Computed values

Calculations on PN5S3F2 [R3m, No. 160] with r2SCAN+rVV10 yield an average volume per atom of 15.5 Å³ per atom.

Calculations on MgZr2Cu [P4mm, No. 99] with DFT (r2SCAN) yield an average volume per atom of 19.9 Å³ per atom.

Calculations on ZnV3O7 [Pnma, No. 62] with r2SCAN+U yield an average volume per atom of 12.2 Å³ per atom.

With r2SCANh, we obtain for Mg8Cd3ZnS12 [P1, No. 1] an average volume per atom of 23.0 Å³ per atom.

With DFT (r2SCAN), we obtain for CaAu4Sn12 [Im-3] an average volume per atom of 26.2 Å³ per atom.

With r2SCAN+rVV10, we obtain for ZrTiAs [Pnma, No. 62] (no spin) an average volume per atom of 17.6 Å³ per atom.

With r2SCAN+D4, we obtain for 1T-rhodium ditelluride an average volume per atom of 24.1 Å³ per atom. In experiments on RhTe2 (Pa-3), the volume is 22.27 Å³/atom (diffraction).

Calculations on Sc3InNb4(PO4)8(SO4)4 [P1] with r2SCANh yield an average volume per atom of 14.5 Å³ per atom.

Calculations on AgCu2SbSe4 [I-42m] with hybrid DFT (HSE06) yield an average volume per atom of 24.5 Å³ per atom.

With DFT (r2SCAN), we obtain for Ti4In2C [Pnnm, No. 58] an average volume per atom of 17.0 Å³ per atom.

Calculations on Ba3V2O8 [R-3m] with hybrid DFT (HSE06) yield an average volume per atom of 15.9 Å³ per atom. When it is measured, the volume is 15.88 Å³/atom (diffraction).

Calculations on LuTe3 [Cmcm] with r2SCAN+rVV10 yield an average volume per atom of 29.1 Å³ per atom.